Q: What does DFT-PBEsol give for FePtNiCu in I-4m2?
A: The V/N is 12.2 Å³ per atom.

Q: What does DFT-PBEsol give for LaAuCuSn2 in P4/nmm?
A: The formation energy per atom is -0.59 eV/atom.

Task: estimate the r²SCAN+rVV10 result for RbTlF2 in Amm2 (m/n superlattice, m = 1, n = 1).
Answer: V/N 21.8 Å³ per atom

Task: estimate the r²SCAN-L result for Mn2FeNi in Cmmm (remark: doubtful: it includes the strain energy of another functional's geometry).
Answer: formation energy per atom 0.15 eV/atom

Task: estimate the HSE12 result for ordered ZnSn0.5Ge0.5As2 in Pc (m/n superlattice, m = 2, n = 2) (remark: doubtful: a label or description may not fit the structure that was computed).
Answer: theoretical E_gap 1.00 eV

Task: estimate the PET-MAD-S 1.6 (machine-learned potential) result for InAl2NAsP in Pm (m/n superlattice, m = 1, n = 1).
Answer: bulk elastic modulus 88 GPa

Task: estimate the BLYP result for CdPbZr6 in P4/mmm (m/n superlattice, m = 1, n = 1) (remark: doubtful: it includes the strain energy of another functional's geometry).
Answer: formation energy per atom -0.05 eV/atom

Task: estimate the r²SCAN+rVV10 result for VWNi8 in Pmmm (m/n superlattice, m = 1, n = 1) (remark: doubtful: it includes the strain energy of another functional's geometry).
Answer: formation energy per atom -0.01 eV/atom

Q: What does PBEsol+DMFT give for A15 Nb3Si in Pm-3n?
A: The largest local d moment surviving at long times in the paramagnet is 0.138 μ_B, the largest instantaneous d-shell magnetic moment is 1.726 μ_B and the quasiparticle mass enhancement is 1.114.

Task: estimate the PET-OMat-S (machine-learned potential) result for ZrScCu2Si2 in P21/m (1 + 1 superlattice).
Answer: V/N 15.6 Å³ per atom

Task: estimate the DFT (LDA) result for YbPtPb2 in P4/mmm.
Answer: density of states within about 0.4 eV of the Fermi energy 2.397 states/eV per atom

Q: What does rSCAN give for ZrGaSn2 in I4/mmm?
A: The density of states within about 0.4 eV of the Fermi energy is 0.613 states/eV per atom.

Task: estimate the DFT (r2SCAN) result for ordered Zr0.5Ti0.5Al3 in I4mm (m/n superlattice, m = 1, n = 1).
Answer: theoretical density 3.816 g cm⁻³, mean nearest-neighbor separation 2.778 Å, unit-cell edge length a 3.940 Å, unit-cell edge length c 16.87 Å, average distance d_avg from Zr to the 12 nearest atoms 2.886 Å and average distance d_avg from Ti to the 12 nearest atoms 2.823 Å

Q: What does DFT (r2SCAN) give for ordered RuCoCuAl0.5Ga0.5 in P4mm (m/n superlattice, m = 1, n = 1) (remark: doubtful)?
A: The arithmetic mean of the Voigt and Reuss shear moduli is 80.15 GPa, the polycrystalline Young's modulus (Hill) is 211.5 GPa, the elastic stiffness coefficient c11 is 239.6 GPa, the elastic stiffness coefficient c12 is 179.9 GPa, the elastic stiffness coefficient c13 is 167.8 GPa and the elastic stiffness coefficient c33 is 246.9 GPa.

Q: What does DFT-PBEsol give for BaMg2AuCd in I4mm?
A: The theoretical E_gap is 0.00 eV.

Task: estimate the RPA@r²SCAN result for RbAuC2 in P4/mmm.
Answer: formation energy per atom 0.16 eV/atom

Measurements on CdGeP2 (I-42d) find a volume of 22.15 Å³/atom (diffraction).
Task: estimate the PET-MAD-S 1.6 (machine-learned potential) result for CdGeP2 in R3m.
Answer: V/N 23.2 Å³ per atom

Task: estimate the r²SCAN+rVV10 result for a 2D form of CaTlSCl (bilayer, 0° twist, Tl atop Ca).
Answer: interlayer binding energy Eb of the two sheets 0.185 J/m^2

Task: estimate the DFT-PBEsol result for ScCoB2 in Amm2.
Answer: V/N 11.1 Å³ per atom

Q: What does DFT-PBEsol give for TiPtGeSi in Pm?
A: The theoretical density is 9.228 g cm⁻³, the mean nearest-neighbor separation is 2.525 Å, the unit-cell edge length a is 6.119 Å, the unit-cell edge length b is 3.079 Å, the unit-cell edge length c is 6.566 Å and the lattice angle β of the conventional cell is 91.66 degrees.

Task: estimate the MACE-MPA-0 (machine-learned potential) result for ordered AgAl0.5Ga0.5O2 in P-3m1 (m/n superlattice, m = 1, n = 1).
Answer: bulk elastic modulus 148 GPa

Q: What does DFT (LDA) give for Cd2ZnHgS4 in Pm (1 + 1 superlattice) (remark: doubtful: it includes the strain energy of another functional's geometry)?
A: The formation energy per atom is -0.60 eV/atom.

Q: What does DFT (LDA) give for PbTlSeBr in R3m?
A: The hole effective mass (harmonic mean over directions) is 0.398 m_e.

Q: What does hybrid DFT (HSE06) give for Rb2ZrI6 in Fm-3m?
A: The unit-cell edge length a is 11.77 Å, the theoretical density is 4.168 g cm⁻³, the mean nearest-neighbor separation is 3.148 Å and the average I nearest-neighbor distance is 2.858 Å.

Task: estimate the PBEsol+DMFT result for HfMn2AsP in Pmmn (m/n superlattice, m = 2, n = 2).
Answer: largest local d moment surviving at long times in the paramagnet 0.419 μ_B, largest instantaneous d-shell magnetic moment 1.909 μ_B and quasiparticle mass enhancement 1.403

Task: estimate the DFT-PBEsol result for ordered YSi0.5Ge0.5 in C2/m (m/n superlattice, m = 4, n = 4).
Answer: V/N 21.5 Å³ per atom

Task: estimate the mBEEF result for L11 PtCu in R-3m (remark: doubtful: it includes the strain energy of another functional's geometry).
Answer: formation energy per atom -0.20 eV/atom

In experiments on PtCo3 (Pm-3m), a = 3.664 Å.
Q: What does DFT-PBEsol give for L12 PtCo3?
A: The theoretical density is 13.18 g cm⁻³, the mean nearest-neighbor separation is 2.549 Å, the unit-cell edge length a is 3.605 Å and the average distance d_avg from Co to the 12 nearest atoms is 2.549 Å.

Q: What does DFT (r2SCAN) give for Ge2SnPbC2 in Pmm2 (m/n superlattice, m = 2, n = 2) (remark: doubtful: the cells may differ in a second way, such as a distortion that only some of them made, so their differences needn't come from the stated change)?
A: The density of states within about 0.4 eV of the Fermi energy is 0.281 states/eV per atom.

Q: What does PET-OMat-S (machine-learned potential) give for Cu2SnSTe2 in Imm2?
A: The V/N is 26.3 Å³ per atom.

Q: What does DFT (r2SCAN) give for SrLaNO in R3m (remark: doubtful)?
A: The hole effective mass (harmonic mean over directions) is 1.753 m_e.

Task: estimate the DFT (r2SCAN) result for LuScMn2Ru2Si2Ge2 in P2 (m/n superlattice, m = 2, n = 2).
Answer: V/N 16.1 Å³ per atom